With MACE-MPA-0 (machine-learned potential), we obtain for CaIn2SnO6 [R3] (+0.75% biaxial strain in the (10-10) plane) a ΔE vs. the undeformed cell of 0.980 meV per atom and a mean biaxial stress (tension positive) of 1.540 GPa.
Calculations on HgCdSTe [R3m] with revTPSS yield an atomic volume of 30.7 A^3/atom.
With DFT (PBEsol), we obtain for Sn4PbGeSi2 [Cm] (+1.5% biaxial strain in the (001) plane) a lowest q = 0 optical phonon frequency ν_opt (minus sign if imaginary) of 21.00 cm⁻¹.
With r2SCAN meta-GGA, we obtain for Ge5Pb3C6 [Cm] a lowest q = 0 optical phonon frequency ν_opt (minus sign if imaginary) of 12.21 cm⁻¹.
Calculations on rhombohedral boron nitride (-1.5% uniaxial strain along [11-20]) with r²SCAN+rVV10 yield a lowest q = 0 optical phonon frequency ν_opt (minus sign if imaginary) of 758.8 cm⁻¹.
With r²SCAN+SOC, we obtain for Ti3NbAl2N2 [P3m1] a formation enthalpy of -1.19 eV per atom.
Calculations on ditungsten carbide [Pnnm] with r2SCAN meta-GGA yield an electronic DOS in a window of about ±0.2 eV centered on the Fermi energy of 0.483 states/eV per atom, an orientationally averaged unscreened plasma frequency of 6.386 eV and a ρ0λ averaged over transport directions of 7.987 10⁻¹⁶ Ω m².
With HSE06 hybrid DFT, we obtain for titanium orthosilicate [P2/c] a theoretical band-gap energy of 3.94 eV.
With DFT (PBEsol), we obtain for Mg2HgZnS4 [R3m] a bulk modulus B0 of 62 GPa.
Calculations on Mg2Hg2ZnS5 [R3m] (-2.25% biaxial strain in the (11-20) plane) with DFT (PBEsol) (remark: without LO-TO splitting) yield an ω_max(Γ) of 393 cm⁻¹.
With DFT (PBEsol), we obtain for LiAgCu [Imm2] (remark: doubtful) an average vF of 9.158 10⁵ m/s.
Calculations on NbAg4 [I4/m] with r2SCAN meta-GGA yield a theoretical band-gap energy of 0.00 eV.
Calculations on MgAlInSe4 [Imma] with optB86b-vdW yield a formation enthalpy of -0.84 eV per atom.
With DFT (PBEsol), we obtain for CaZnGa [P6_3/mmc] an in-plane ρ0 × λ (⊥ c) of 19.27 10⁻¹⁶ Ω m², a ρ0λ along c of 7.941 10⁻¹⁶ Ω m², a ν_VRH of 0.185, a polycrystalline longitudinal sound velocity of 4.710 km s⁻¹, a shear sound speed (polycrystalline) of 2.927 km s⁻¹ and a θD from elastic constants of 351.0 K.
Calculations on Cu2ZnI2Cl2 [Cmm2] with DFT-LDA yield a formation enthalpy of -0.72 eV per atom.
Calculations on K2NaAgO2 [P-4m2] with r²SCAN0 yield a theoretical band-gap energy of 2.99 eV.
With r2SCAN meta-GGA, we obtain for HgCd3Se3Te [P3m1] (on the lattice of HgZn3Se3Te) a lowest q = 0 optical phonon frequency ν_opt (minus sign if imaginary) of -27.41 cm⁻¹.
Calculations on CaZnSn [P63/mmc] with HSEsol yield an atomic volume of 24.5 A^3/atom. Measurements on CaZnSn (P63mc) find a volume of 23.86 Å³/atom (diffraction).
With DFT (PBEsol), we obtain for PdPt3Ni4Ge2Si2 [I4mm] an atomic volume of 12.9 A^3/atom.
Calculations on In4Ga2N3As3 [P3m1] with vdW-DF3-opt2 yield a theoretical band-gap energy of 0.00 eV.
With HSE06 hybrid DFT, we obtain for BaGa3In [Fmm2] a theoretical band-gap energy of 0.00 eV.
Calculations on MgZnRb2F6 [Fm-3m] with vdW-DF3-opt1 yield an atomic volume of 13.5 A^3/atom.
Calculations on K2LiScI2Br4 [I4/m] (+1.5% biaxial strain in the (110) plane, other dimensions held) with HSE06 hybrid DFT yield a theoretical minimum vertical band gap of 4.141 eV.
With DFT (PBEsol), we obtain for Ba3SSe2 [P-3m1] an elastic modulus C13 of 31.33 GPa, an elastic modulus C33 of 63.85 GPa, an elastic modulus C44 of 32.68 GPa, a ν_VRH of 0.263, a polycrystalline longitudinal sound velocity of 3.879 km s⁻¹ and a shear sound speed (polycrystalline) of 2.200 km s⁻¹.
Calculations on RbSnH [Ama2] with PET-OMAD-S (machine-learned potential) yield a lowest q = 0 optical phonon frequency ν_opt (minus sign if imaginary) of 42.76 cm⁻¹.
Calculations on ZrTi4MoN6 [P3m1] with PET-OMAD-S (machine-learned potential) yield a bulk modulus B0 of 266 GPa.
With r2SCAN meta-GGA, we obtain for Cd6S5Se [P31m] an average electron effective mass of 0.15 m_e.
Calculations on SrC2N2Se2 [C2/c] with r2SCAN meta-GGA yield a mass per unit volume of 3.382 g/cm^3, a nearest-neighbor distance averaged over all atoms of 1.564 Å, a length of lattice vector a of 10.45 Å, a lattice constant b of 6.789 Å, a cell parameter along the c axis of 8.241 Å and a conventional unit cell angle β of 90.05 deg.
Calculations on ZrRuPdGa [F-43m] with WC yield a formation enthalpy of -0.62 eV per atom.
Calculations on PtPd2Si4 [R-3m] (at 3 GPa) with MACE-MPA-0 (machine-learned potential) yield an atomic volume of 15.7 A^3/atom.
Calculations on AgRhS2 [P3m1] with SOGGA (remark: without LO-TO splitting) yield an ω_max(Γ) of 408 cm⁻¹.
Calculations on aluminum sulfide [I4_1md] with HSE06 hybrid DFT yield a theoretical band-gap energy of 4.23 eV. Experimentally, Al2S3 (P61) has a band gap of 4.1 eV.